Formula  Symmetry  System  Method  Remark  Work function φ [eV]  observed
AlGaNiPd  P4mm  (110) face, 6.2 Å film  PBE  -  4.60  -
FeB-type ZrSi  -  (010) face, 3.8 Å film  PBE  -  3.87  -
Pd₂PbAs₂  P4/nmm  (100) face, 6.6 Å film  PBE  -  4.34  -
Au₂Ag  Immm  (010) face, 10.2 Å film  WC  -  4.85  -
NbSiC₂  R3m  (112̄0) face, 8.0 Å film  LDA  -  4.34  -
HfSn2  P6222  (0001) surface, 5.1 Å film  PBEsol  -  3.95  -
Al₂CuS₄  -  two-dimensional crystal  revPBE  doubtful  6.59  -
NiGe  -  film, in (001) orientation,, about 12 Å thick, with Si for the outermost Ge  LDA  -  4.58  -
Al₂BN₃  -  neutral vacancy on the B sublattice (V_B) in a sheet, 24-atom cell  PBEsol  doubtful  5.25  -
Ru₂B₃  P6₃/mmc  (101̄0) face, 5.0 Å film  PBEsol  -  5.17  -
AlCo₂Nb  P4/mmm  (110) face, 4.0 Å film  PBE  -  4.16  -
SnHfTeSSe₂  -  two-dimensional crystal  PBE  doubtful  5.54  -
rocksalt InSe  Fm3̄m  (110) face, 8.4 Å film  LDA  -  4.59  InSe (R3m): work function = 4.5 eV ((001) face, XPS secondary-electron cutoff)
Zr₂CN  P4/mmm  (110) face, 7.0 Å film  RPBE  -  2.72  -
MoS₂  -  substitutional Re on the Mo site (Re_Mo) in a sheet, 8.33% Re  TPSS  -  4.10  -
SnAuLu  -  film, in (110) orientation,, about 7 Å thick, with Li for the outermost Au  LDA  -  3.23  -
MoGeSi  Cmmm  (100) face, 4.6 Å film  optB88-vdW  -  4.45  -
AlYSi  Cmcm  (110) face, 11.2 Å film  PBE  -  4.00  -
WTa  Cmmm  (010) face, 9.3 Å film  RPBE  -  4.64  -
C40 NbSi₂  -  (0001) face, 11.0 Å film  r2SCAN  -  4.06  NbSi2 (P6222): work function = 4.19 eV (298 K)
GeS₂  -  substitutional In on the Ge site (In_Ge) in a sheet, 8.33% In  PBEsol  -  5.70  -
CdSr  -  film, in (110) orientation,, about 11 Å thick  optB88-vdW  -  3.10  -
MoWO₄  Cmmm  (100) face, 10.5 Å film  PBEsol  -  5.11  -
TaNbC2  P-6m2  (11-20) surface, 5.5 Å film  PBEsol  -  4.12  -